PW91 predicts that Ge3N4 [I-43d] has a computed lowest direct band-gap energy E_dir of 1.966 eV. PBEsol gives Sn3PtS8 [R-3m] (+1.6% biaxial strain in the (0001) plane) a cell volume per atom of 23.1 Å3/atom. LDA gives InCrO3 [R3c] (-2% biaxial strain in the (11-20) plane) a largest local spin magnetic moment μ_spin of 2.995 Bohr magnetons. In experiments on InCrO3 (Pnma), the ordered moment is 2.5 μB (for Cr, at 1.5 K, by neutron diffraction, on a polycrystal). PET-MAD-S 1.6 (machine-learned potential) gives CaF2 [Fm-3m] (-0.5% biaxial strain in the (111) plane) a cell volume per atom of 13.4 Å3/atom. In experiments on unstrained CaF2 (Fm-3m), the volume is 13.50 Å³/atom (100 K, diffraction). PBE gives α-Ta5Si3 (started as I4/mcm) (remark: doubtful: it includes the strain energy of another functional's geometry) a relative energy vs. the Fmmm polymorph of 2.51 meV/atom. rev-vdW-DF2 gives Ti3Nb [I4/mmm] a formation energy from the elements of 0.08 eV atom⁻¹. PBE0 predicts that GaAl5P6 [Pmm2] has a computed band gap of 2.96 eV. HSE06 predicts that ScPbSbBr2 [P-6m2] has a computed lowest direct band-gap energy E_dir of 1.350 eV. LDA predicts that Zn6SSe5 [Cm] has a cell volume per atom of 21.3 Å3/atom. r2SCAN gives KBiO2 [R-3m] a m_e* of 0.37 m_e. HSE06 gives CsRbGe2Cl6 [Pm] (-1.6% uniaxial strain along [100]) a computed band gap of 4.63 eV. PBE predicts that BaHfFe2Si2 [P4mm] (+0.8% biaxial strain in the (100) plane) has a cell length c of 7.918 Å, a D_calc of 6.435 g/cc, a ⟨d_NN⟩ of 2.536 Å, a shortest Fe–neighbor distance in the first coordination shell of 2.309 Å, a first-shell Fe bond distance (max.) of 2.807 Å and a perpendicular strain ε_⊥ along the (100) normal of -0.340 %. r2SCAN predicts that epsilon-CoSi has an incompressibility of 245 GPa. Measurements on it find a bulk modulus of 207 GPa. GFN1-xTB (tight binding) predicts that fluorite-type CoSi2 [Fm-3m] (+1.2% biaxial strain in the (001) plane) (remark: without LO-TO splitting) has a highest optical phonon frequency at Γ of 331 cm-1. GW (G0W0@PBE) gives CsLiCrO4 [F-43m] a computed lowest direct band-gap energy E_dir of 5.910 eV. r2SCAN predicts that brannerite-type ZnV2O6 [C2/m] (-2.4% biaxial strain in the (001) plane, other dimensions held) has an elastic strain energy of 14.28 meV/atom and a direction-averaged in-plane stress σ_ip (positive for tension) of -8.686 GPa.